Calculated properties

At the r²SCAN level, CuTi2O2(PO4)2 (P2_1/c) (remark: without LO-TO splitting) shows a highest phonon wavenumber at q = 0 (without LO–TO splitting) of 1156 cm^-1. According to r²SCAN+rVV10, K2AuBi (Cmcm) (remark: without LO-TO splitting) has a highest phonon wavenumber at q = 0 (without LO–TO splitting) of 156 cm^-1. According to r²SCAN, bixbyite In2O3 (remark: without LO-TO splitting) has a highest phonon wavenumber at q = 0 (without LO–TO splitting) of 620 cm^-1. Experiment gives In2O3 (Ia-3) a highest zone-centre phonon of 636 cm⁻¹ (at 10 K, by Raman spectroscopy, on a single crystal). According to r²SCAN+U, Y2CoTiO6 (P21/c) (remark: without LO-TO splitting) has a highest phonon wavenumber at q = 0 (without LO–TO splitting) of 691 cm^-1. At the r²SCAN+rVV10 level, MnAs4S7 (C2/m) (remark: has imaginary modes; without LO-TO splitting) shows a highest phonon wavenumber at q = 0 (without LO–TO splitting) of 363 cm^-1. According to r²SCAN, MgTiMoO6 (P4_2nm) (remark: has imaginary modes; without LO-TO splitting) has a highest phonon wavenumber at q = 0 (without LO–TO splitting) of 865 cm^-1. At the r²SCAN+rVV10 level, HfSeS (P2_1/m) (remark: without LO-TO splitting) shows a highest phonon wavenumber at q = 0 (without LO–TO splitting) of 313 cm^-1. According to r²SCAN, BaCu(SO4)2 (P-1) (remark: without LO-TO splitting) has a highest phonon wavenumber at q = 0 (without LO–TO splitting) of 1166 cm^-1. At the r²SCAN level, Bi2S6O21 (P-1) (remark: without LO-TO splitting) shows a highest phonon wavenumber at q = 0 (without LO–TO splitting) of 1392 cm^-1. According to r²SCAN+rVV10, CH4N3Rb (Pnma) (remark: without LO-TO splitting) has a highest phonon wavenumber at q = 0 (without LO–TO splitting) of 3463 cm^-1. At the r²SCAN+U level, alpha-Li3CrF6 (remark: without LO-TO splitting) shows a highest phonon wavenumber at q = 0 (without LO–TO splitting) of 641 cm^-1. According to r²SCAN+rVV10, Ag2CuAsSe4 (I-4) (remark: has imaginary modes; without LO-TO splitting) has a highest phonon wavenumber at q = 0 (without LO–TO splitting) of 248 cm^-1.